When titanium trisulfide (TiS₃) (No. 63) ((010)-plane biaxial strain: -0.75%) is calculated with PET-MAD-S 1.6+D3(BJ) (machine-learned potential), the volume is 18 Å3/atom. In experiments on unstrained TiS3 (P21/m), the volume is 18.12 Å³/atom (293 K, diffraction). We ran MS-B86bl on Al1 Co1 Ir1 Ta1 (No. 99) and found that its volume is 14 Å3/atom. When In6AlAs6Sb (R3m) is calculated with PBEsol, the volume is 28 Å3/atom. When Ni2CuAl (Pmmm) is calculated with r2SCAN, the volume is 11 Å3/atom. When Cu3 O4 Sr1 (No. 123) is calculated with PBEsol, the volume is 13 Å3/atom. We ran PBEsol on digallium pentatelluride (Ga₂Te₅) (No. 87) (under uniaxial strain of -1.2% in the [001] direction) and found that its volume is 30 Å3/atom. When Cd1 Hg1 S8 Sb4 (No. 12) is calculated with PET-OMat-S+D3(BJ) (machine-learned potential), the volume is 24 Å3/atom. We ran LDA on ordered Si₀.₅Sn₀.₅ (No. 51) (at p = 8 GPa) and found that its volume is 24 Å3/atom. We ran MACE-MPA-0 (machine-learned potential) on Al1 As2 In5 Sb4 (No. 156) ((0001)-plane biaxial strain: -1%) and found that its volume is 32 Å3/atom. We ran PET-OMAD-S (machine-learned potential) on ReB2-type ruthenium diboride and found that its volume is 9 Å3/atom. Experiment gives RuB2 (Pmmn) a volume of 8.97 Å³/atom (diffraction). When Cd1 In1 Li1 Se3 (No. 1) is calculated with r2SCAN+D3(BJ)-ATM, the volume is 27 Å3/atom. We ran HSE06 on Sr2SiS4 (Ama2) and found that its volume is 25 Å3/atom. We ran EAM (force field) on Au3Cu (Pm-3m) (-4.5% uniaxial strain along [111]) and found that its volume is 15 Å3/atom. Experimentally, unstrained Au3Cu (Pm-3m) has a volume of 15.76 Å³/atom (diffraction). We ran r2SCAN on Ba1 Cu2 Ga1 (No. 12) and found that its volume is 22 Å3/atom. When Mg4 S2 Se3 Zn1 (No. 44) ((001)-plane biaxial strain: -1.5%) is calculated with PBEsol, the volume is 24 Å3/atom. We ran r2SCAN+D3(BJ) on Cd2 In1 K1 S2 Se2 (No. 42) and found that its volume is 28 Å3/atom. When Fe1 Mg1 O2 (No. 141) is calculated with AM05, the volume is 9 Å3/atom. We ran MEAM (force field) on Fe1 Mn3 (No. 221) and found that its volume is 12 Å3/atom. We ran HISS on Ni8 W1 (No. 139) and found that its volume is 11 Å3/atom. We ran HSE06 on Sb1 Te1 Zn2 (No. 187) and found that its volume is 23 Å3/atom. When As1 B5 N3 P1 (No. 44) (at p = 2 GPa) is calculated with PBEsol, the volume is 8 Å3/atom. When Cu3 Ir1 (No. 47) is calculated with r2SCAN, the volume is 12 Å3/atom. When ordered SrSe₀.₅Te₀.₅ (No. 166) is calculated with r2SCAN, the volume is 34 Å3/atom. When full-Heusler TaFe₂Al (No. 225) (at p = 8 GPa) is calculated with LC-ωPBE, the volume is 12 Å3/atom.